Simulation summary

Task: estimate the GLLB-SC result for SrPbH$_2$O$_2$ClBr (P3m1, trigonal) (+1.6% uniaxial strain along [11-20], other dimensions held).
Answer: electron band mass 0.62 m_0

Q: What does r2SCAN give for InGaP$_2$ (P3m1, trigonal) (-1.5% biaxial strain in the (0001) plane)?
A: The electron band mass is 0.12 m_0.
Measurements on InGaP2 (alloy, F-43m) find an electron mass of 0.092 m_e (film, optically detected cyclotron resonance).

Q: What does r2SCAN give for Zr$_3$TiO$_8$ (P$\bar{4}$3m, cubic) (at 7.5 GPa) (remark: doubtful)?
A: The electron band mass is 1.99 m_0.

Q: What does PBEsol give for NaLiTlPO$_4$ (I$\bar{4}$, tetragonal)?
A: The electron band mass is 0.68 m_0.

Q: What does HSE06 give for NaSnF$_2$I (P2$_1$/m, monoclinic)?
A: The electron band mass is 0.70 m_0.

Task: estimate the PBEsol result for tungsten trioxide (P$\bar{4}$2$_1$m, tetragonal) (+1% biaxial strain in the (110) plane) (remark: doubtful).
Answer: electron band mass 0.32 m_0
As measured, unstrained WO3 (P21/c) has an electron mass of 0.9 m_e (298 K, approximate value).

Q: What does PBEsol give for TiAgF$_6$ (P$\bar{1}$, triclinic) (remark: doubtful: the gap is so narrow that the bands may be inverted)?
A: The electron band mass is 1.51 m_0.

Q: What does LDA give for Bi$_2$PbO$_5$ (Cmc2$_1$, orthorhombic)?
A: The electron band mass is 0.52 m_0.

Q: What does r2SCAN give for BaPtP$_6$ (C2/m, monoclinic) (remark: doubtful)?
A: The electron band mass is 0.46 m_0.

Task: estimate the HSE06 result for ScInB$_2$O$_6$ (R$\bar{3}$, rhombohedral).
Answer: electron band mass 0.66 m_0

Q: What does r2SCAN+D3(BJ) give for H₂TeNF₅ (P2₁) (at 1.5 GPa)?
A: The electron band mass is 0.88 m_0.

Task: estimate the TASK result for BeMg$_3$S$_2$Se$_2$ (R3m, rhombohedral) (-2.25% biaxial strain in the (10-10) plane).
Answer: electron band mass 0.45 m_0

Task: estimate the HSE06 result for Sr$_2$Sc$_2$O$_5$ (P4/mmm, tetragonal) (-3% uniaxial strain along [100], other dimensions held).
Answer: electron band mass 0.74 m_0

Task: estimate the rVV10 result for C$_6$H$_5$NSe$_3$ (P2$_1$/m, monoclinic) (at 1 GPa).
Answer: electron band mass 1.12 m_0

Q: What does LDA give for C$_{17}$H$_{22}$B$_{10}$ (P$\bar{1}$, triclinic) (at 1 GPa) (remark: doubtful)?
A: The electron band mass is 4.18 m_0.

Task: estimate the mBJ result for MgZn7O8 (Cm).
Answer: electron band mass 0.35 m_0

Task: estimate the PBEsol result for Pb$_3$HgSSe$_3$ (Cm, monoclinic).
Answer: electron band mass 0.39 m_0

Q: What does HISS+SOC give for Ti$_6$Ga$_2$O (Fm$\bar{3}$m, cubic)?
A: The electron band mass is 0.38 m_0.

Task: estimate the SCAN result for W$_3$Se$_2$Te$_4$ (P3m1, trigonal) (+0.8% uniaxial strain along [1-100]).
Answer: electron band mass 0.40 m_0

Q: What does rVV10 give for C$_6$H$_8$N$_2$O$_2$ (P2$_1$/c, monoclinic) (at 2 GPa)?
A: The electron band mass is 2.28 m_0.

Task: estimate the SCAN result for Mg2ZrPbO6 (R3) (+1% biaxial strain in the (0001) plane).
Answer: electron band mass 0.58 m_0

Q: What does r2SCAN give for Rb$_2$SnSe$_2$O$_8$ (R$\bar{3}$m, rhombohedral)?
A: The electron band mass is 0.59 m_0.

Task: estimate the r2SCAN result for Zr$_4$Rh$_4$SbAs$_3$ (P$\bar{4}$3m, cubic) (-0.75% uniaxial strain along [001]) (remark: doubtful).
Answer: electron band mass 0.35 m_0

Task: estimate the PBEsol result for BaMoS$_4$ (I4$_1$/a, tetragonal).
Answer: electron band mass 1.48 m_0

Task: estimate the SCAN+rVV10 result for magnesium tetraboride (Pnma, orthorhombic) (+1.2% biaxial strain in the (100) plane).
Answer: electron band mass 0.45 m_0

Q: What does r2SCAN+D3(BJ) give for C$_{10}$H$_8$ClP$_3$ (P$\bar{1}$, triclinic)?
A: The electron band mass is 2.57 m_0.

Task: estimate the r2SCAN result for SnGe$_5$SeTe$_5$ (Cm, monoclinic) (-3% uniaxial strain along [001]) (remark: doubtful: the gap is so narrow that the bands may be inverted).
Answer: electron band mass 0.23 m_0

Q: What does r2SCAN give for Pb$_2$HfTiO$_6$ (P4/mmm, tetragonal) (remark: doubtful)?
A: The electron band mass is 0.80 m_0.

Task: estimate the HSE06 result for Al$_2$Se$_3$S$_2$ (Cm, monoclinic) (+2% uniaxial strain along [010], other dimensions held).
Answer: electron band mass 0.63 m_0

Q: What does LMBJ give for ScBiO$_4$ (Cmmm, orthorhombic) (at 2 GPa)?
A: The electron band mass is 0.37 m_0.

Task: estimate the PBEsol result for Mg$_2$Zn$_3$S$_5$ (I$\bar{4}$m2, tetragonal) (on the lattice of Mg2Cd3S5).
Answer: electron band mass 0.18 m_0

Q: What does TASK give for SrBa$_2$PbTe$_4$ (P2/m, monoclinic) (remark: doubtful)?
A: The electron band mass is 0.39 m_0.